Simulation summary

Q: What does r2SCAN give for Ca4In2O in No. 141?
A: The magnitude of the O quadrupole coupling constant is 0.776 MHz and the highest ν_NQR(O) is 0.233 MHz.

Task: estimate the r2SCAN result for HfCu2Zn3 in P6/mmm.
Answer: magnitude of the Cu quadrupole coupling constant 15.4 MHz, highest ν_NQR(Cu) 7.69 MHz, V_zz at the Zn nucleus 2.68 ×10²¹ V/m², electric field gradient asymmetry η at the zinc nucleus 0.85, magnitude of the Zn quadrupole coupling constant 7.89 MHz and highest ν_NQR(Zn) 2.14 MHz

Q: What does r2SCAN give for Ti2Cu2GeSiAs2 in No. 115?
A: The magnitude of the Ge quadrupole coupling constant is 44.0 MHz, the highest ν_NQR(Ge) is 7.33 MHz, the V_zz at the Si nucleus is -4.36 ×10²¹ V/m², the electric field gradient asymmetry η at the silicon nucleus is 0.00, the V_zz at the As nucleus is 10.6 ×10²¹ V/m² and the electric field gradient asymmetry η at the arsenic nucleus is 0.01.

Q: What does r²SCAN+rVV10 give for GeNbTe4 in No. 36?
A: The magnitude of the Nb quadrupole coupling constant is 32.6 MHz and the highest ν_NQR(Nb) is 5.42 MHz.

Task: estimate the r2SCAN result for ordered Ta3Ga0.5Al0.5 in No. 148.
Answer: magnitude of the Ga quadrupole coupling constant 3.17 MHz, highest ν_NQR(Ga) 1.59 MHz, V_zz at the Al nucleus 0.56 ×10²¹ V/m², electric field gradient asymmetry η at the aluminum nucleus 0.00, magnitude of the Al quadrupole coupling constant 1.98 MHz and highest ν_NQR(Al) 0.595 MHz

Task: estimate the r2SCAN result for BaSO4 in P21/c.
Answer: magnitude of the S quadrupole coupling constant 1.18 MHz and highest ν_NQR(S) 0.605 MHz
In the lab, BaSO4 (Pnma) shows a quadrupole coupling of 1.76 MHz (for S, for ³³S, by solid-state NMR).

Task: estimate the r2SCAN result for LaMgAuGa2 in No. 44.
Answer: magnitude of the Mg quadrupole coupling constant 5.43 MHz and highest ν_NQR(Mg) 1.54 MHz

Q: What does r2SCAN give for ZnBe3O4 in I-42m?
A: The magnitude of the O quadrupole coupling constant is 0.785 MHz and the highest ν_NQR(O) is 0.217 MHz.

Q: What does r2SCAN give for TiPt3Ga in No. 15?
A: The magnitude of the Ga quadrupole coupling constant is 7.98 MHz and the highest ν_NQR(Ga) is 4.31 MHz.

Task: estimate the r2SCAN result for Sc4NiCu2Ag in No. 166.
Answer: magnitude of the Cu quadrupole coupling constant 0.897 MHz, highest ν_NQR(Cu) 0.448 MHz, V_zz at the Ag nucleus -2.31 ×10²¹ V/m² and electric field gradient asymmetry η at the silver nucleus 0.00

Task: estimate the r²SCAN+U result for ZnMnO(AsO4) in No. 62.
Answer: magnitude of the Mn quadrupole coupling constant 13.7 MHz, highest ν_NQR(Mn) 3.64 MHz, V_zz at the As nucleus -2.77 ×10²¹ V/m², electric field gradient asymmetry η at the arsenic nucleus 0.70, magnitude of the As quadrupole coupling constant 20.8 MHz and highest ν_NQR(As) 11.2 MHz

Task: estimate the r2SCAN result for MnNiIr2 in No. 139.
Answer: magnitude of the Ni quadrupole coupling constant 3.26 MHz and highest ν_NQR(Ni) 1.63 MHz

Task: estimate the r2SCAN result for HfCoRh2 in No. 123.
Answer: magnitude of the Co quadrupole coupling constant 65.6 MHz, highest ν_NQR(Co) 14.0 MHz, V_zz at the Rh nucleus -7.59 ×10²¹ V/m² and electric field gradient asymmetry η at the rhodium nucleus 0.52

Q: What does r2SCAN give for RbVO(P2O7) in No. 14?
A: The magnitude of the V quadrupole coupling constant is 4.26 MHz and the highest ν_NQR(V) is 0.891 MHz.

Q: What does r2SCAN give for Sr2CuAu3Sn4 in No. 115?
A: The magnitude of the Cu quadrupole coupling constant is 5.58 MHz and the highest ν_NQR(Cu) is 2.79 MHz.

Task: estimate the r²SCAN+rVV10 result for C16H20Cl2CuN8O6 in No. 2.
Answer: magnitude of the Cl quadrupole coupling constant 20.2 MHz and highest ν_NQR(Cl) 10.1 MHz